Computed values

Compound	Symmetry	System	Method	Remark	Result	measured
Mg4Rh6Co3Pd	P63/mmc	-	PBE	-	enthalpy of formation 0.02 eV/atom	-
ThAl	Cmcm	+3.6% strain along the [100] axis, no transverse cell relaxation	PBEsol	-	near-Fermi-level density of states (DOS, window half-width ≈ 0.2 eV) 1.014 states/eV per atom; Fermi-surface average of vF 3.458 10⁵ m/s; ΔE vs. the undeformed cell 9.465 meV/atom; tension-positive uniaxial stress 3.341 GPa	-
ordered Si0.5Ge0.25Sn0.25	Pmm2	+2% biaxial strain parallel to (001)	PBE	-	min. optical phonon freq. at Γ (imag. as negative) 82.39 1/cm	-
ordered In0.25Ga0.25Al0.5Sb	P-4m2	-	MACE-MPA-0+D3(BJ) (machine-learned potential)	-	C44 31.81 GPa; Poisson's ratio (Voigt–Reuss–Hill average) 0.315; Vickers hardness HV from an empirical formula 3.492 GPa; vL (polycrystal) 4.144 km/s; speed of sound (shear waves, polycrystal) 2.154 km/s; θD from elastic constants 230.4 K	-
TaW4Ti3	Cmmm	-	r2SCAN	-	near-Fermi-level density of states (DOS, window half-width ≈ 0.2 eV) 1.078 states/eV per atom	-
ordered Al0.25In0.75N	P-43m	-	GW (G0W0 from PBE)	-	calculated lowest direct bandgap 0.983 eV	-
AuCo4In3	P-6m2	at 2.5 GPa	PBE	-	magnetic moment per atom 0.86 μB per atom	-
Si7C	Cm	-	r2SCAN	-	V/N 17.4 Å³/atom	-
In3AsSb2	Imm2	-1.5% [100] uniaxial strain	PBE	-	V/N 33.9 Å³/atom	-
bismuth triiodide (BiI3)	-	sheet	PBEsol	-	calculated Eg 2.57 eV	-
Sr2PdZnSi6	Cm	at 5 GPa	rVV10	-	near-Fermi-level density of states (DOS, window half-width ≈ 0.2 eV) 0.228 states/eV per atom	-
rubidium tetrachloroferrate(III) (RbFeCl4)	P4/mmm	-	PBEsol	-	enthalpy of formation -1.15 eV/atom	-
SnSb2Te4	R-3m	+1.6% biaxial strain in the (0001) plane	rev-vdW-DF2	-	V/N 33.1 Å³/atom	unstrained SnSb2Te4 (R-3m): volume 31.94 Å³/atom (diffraction)
HfZrSe4	-	sheet	GLLB-SC	doubtful	average electron effective mass 0.33 m_e	-
Al4Te2SeS	P3m1	+1.5% biaxial strain in the (0001) plane	PBE+D3	-	ΔE vs. the undeformed cell 3.485 meV/atom; average in-plane normal stress (+ tensile, − compressive) 1.336 GPa	-
ordered Zr0.5Hf0.5O2	P-4m2	+2% biaxial (001) strain at constant perpendicular cell length	PBEsol	-	ΔE vs. the undeformed cell 15.54 meV/atom; average in-plane normal stress (+ tensile, − compressive) 11.40 GPa	-
PtTe	R-3m	+1% biaxial strain parallel to (0001)	PBE+D3(BJ)	-	near-Fermi-level density of states (DOS, window half-width ≈ 0.2 eV) 0.480 states/eV per atom; Fermi-surface average of vF 8.228 10⁵ m/s; ΔE vs. the undeformed cell 1.954 meV/atom; average in-plane normal stress (+ tensile, − compressive) 1.543 GPa	-
Au2CuSn3	P-3m1	-	PBEsol	-	V/N 21.0 Å³/atom	-
hafnium(IV) nitride (Hf3N4)	I-43d	-	HSE06@PBE	-	calculated Eg 2.99 eV	Hf3N4 (cubic Th3P4 type, I-43d): band gap 1.8 eV (nearly direct; spectroscopy combined with theory, soft X-ray spectroscopy)
ordered Sn0.25Si0.25Ge0.5O2	C2/m	C2/m ordered phase, 67% dissimilar pairs	HSE06@PBE	-	calculated Eg 3.83 eV	-
ordered PbHf0.5Ti0.5O3	P4/mmm	-	MACE-MPA-0 (machine-learned potential)	-	min. optical phonon freq. at Γ (imag. as negative) -200.6 1/cm	-
high-temperature tetragonal La2NiO4	-	at 2 GPa	LDA+U	-	magnetic moment per atom 0.13 μB per atom	-
Pt3TeS2Se3	-	sheet, biaxial in-plane strain ε = -1%	PBEsol	-	electron affinity (EA) 4.26 eV	-
CuPt-ordered GaP0.5As0.5	-	+2% strain along the [11-20] axis, no transverse cell relaxation	PBE0@PBE	-	calculated lowest direct bandgap 1.901 eV	GaP0.5As0.5 (alloy, F-43m): smallest direct gap 2.04 eV (polycrystal, 1e+17 carriers per cm³, 300 K, electroreflectance)